First-principles data

PtSnV2Se8 (P3m1), +1% biaxial strain in the (0001) plane by rev-vdW-DF2 -> volume per atom 22 A^3/atom
MnNi3F8 (P2/m), biaxially strained by -1.6% in the (001) plane by DFT (PBEsol) -> volume per atom 11 A^3/atom
CaF2-type PtAl2 by WC -> volume per atom 17 A^3/atom; vs lab value: volume 17.20 Å³/atom (diffraction)
K2MnS2 (Ibam) by DFT (PBE) (remark: not the ground state) -> volume per atom 28 A^3/atom; vs lab value: volume 27.06 Å³/atom (diffraction)
Sn2AsF (Pmn21), at 1 GPa by rev-vdW-DF2 -> volume per atom 25 A^3/atom
diamond-cubic Ge by r2SCAN+rVV10 -> volume per atom 23 A^3/atom; vs lab value: volume 22.63 Å³/atom (298 K, diffraction)
HgZn3S2Te2 (P3m1), biaxially strained by -3% in the (0001) plane by Stillinger-Weber (force field) -> volume per atom 25 A^3/atom
LiPdGa2 (Fm-3m), at 15 gigapascals by MS2 -> volume per atom 13 A^3/atom; vs lab value: LiPdGa2 (Fm-3m) at ambient pressure: volume 13.87 Å³/atom (diffraction)
Na2LiCo3O6 (C2/m), biaxially strained by +1.5% in the (001) plane by PET-OMat-S (machine-learned potential) -> volume per atom 9 A^3/atom
Sr2TiSnO6 (P4/mmm) by revPBE+U -> volume per atom 13 A^3/atom
CsKF2 (R-3m) by revPBE -> volume per atom 25 A^3/atom
CoAuSb4 (C2/m) by rev-vdW-DF2 -> volume per atom 23 A^3/atom
MnFe4Ni11 (Cm), +1.2% biaxial strain in the (010) plane by MACE-MPA-0 (machine-learned potential) -> volume per atom 11 A^3/atom
Ge3P4 (P63/m) by DFT (PBEsol) -> volume per atom 23 A^3/atom
Fe7Co6Ni (P2/m), biaxially strained by +1% in the (001) plane by PET-OMat-S (machine-learned potential) -> volume per atom 12 A^3/atom
WSSe (P-6m2) by PBE+D3(BJ) -> volume per atom 19 A^3/atom
Rb2Cu2Cl3Br3 (Cm) by DFT (LDA) (remark: doubtful) -> volume per atom 23 A^3/atom
In3GaN4 (Pm), +3% strain applied along the [010] axis by DFT (r2SCAN) -> volume per atom 15 A^3/atom
Li4AgCl5 (R-3m), -1% uniaxial strain along [11-20] by DFT (LDA) -> volume per atom 16 A^3/atom
VMo2Mn3C4 (Amm2) by DFT (PBE) -> volume per atom 9 A^3/atom
IrCuAl (P3m1) by DFT (PBEsol) -> volume per atom 13 A^3/atom
rock salt NaBr, biaxially strained by -3.6% in the (001) plane by AM05 -> volume per atom 26 A^3/atom; vs lab value: unstrained NaBr (Fm-3m): volume 26.64 Å³/atom (diffraction)
ZrWO5 (I4mm) by DFT (r2SCAN) -> volume per atom 20 A^3/atom
B2 ScIr (Pm-3m) by PET-OMAD-S (machine-learned potential) -> volume per atom 16 A^3/atom; vs lab value: volume 16.48 Å³/atom (diffraction)